[PBEsol] orthorhombic CsSnI3 [No. 62] (remark: it relaxed far from the starting structure): lattice parameter a = 8.791 Å, unit-cell edge length b = 12.237 Å, c-axis lattice parameter = 8.363 Å [measured: a = 10.35, b = 4.763, c = 17.684 Å (300 K, diffraction, on the paper's own axes)]
[rev-vdW-DF2] half-Heusler TiNiSn [F-43m]: E_f = -0.56 eV atom⁻¹
[B3LYP] tetragonal KAg2PS4 [No. 121], structure from r2SCAN relaxation: calculated smallest direct gap = 3.24 eV
[r²SCAN] monoclinic Hg3Se2Br2 [No. 12]: lattice parameter a = 17.875 Å, unit-cell edge length b = 9.519 Å, c-axis lattice parameter = 9.943 Å, unit-cell angle β = 90.64 degrees [measured: a = 17.529, b = 9.408, c = 9.775 Å (on the paper's own axes)]
[rVV10] orthorhombic CsNbB2O6 [No. 31]: E_f = -2.68 eV atom⁻¹
[SCAN] monoclinic Na2IrO3 [No. 12] (remark: without LO-TO splitting): maximum zone-center phonon frequency (no LO-TO splitting) = 587 cm-1
[B3LYP] orthorhombic ZnSiN2 [Pna21]: calculated bandgap energy = 5.07 eV
[PBE+D3] monoclinic Mg7Si4O14(OH)2 [No. 5]: lattice parameter a = 10.229 Å, unit-cell edge length b = 11.634 Å, c-axis lattice parameter = 5.682 Å, unit-cell angle β = 126.51 degrees
[PBE0] cubic BaF2 [Fm-3m]: single-crystal elastic constant C33 = 92.9 GPa, single-crystal elastic constant C44 = 25.6 GPa, single-crystal elastic constant C66 = 25.6 GPa [measured: C44 25.3 GPa (293 K)]
[revTPSS] wolframite-type ZnWO4: longitudinal sound velocity = 5.40 km/s, shear sound velocity = 2.65 km/s, θ_Debye = 394 K
[HSEsol] rock-salt CsF [Fm-3m]: lattice parameter a = 5.944 Å [measured: a = 6.01 Å (rock-salt, 298 K)]
[rVV10] Heusler Ni2VGa: E_f = -0.25 eV atom⁻¹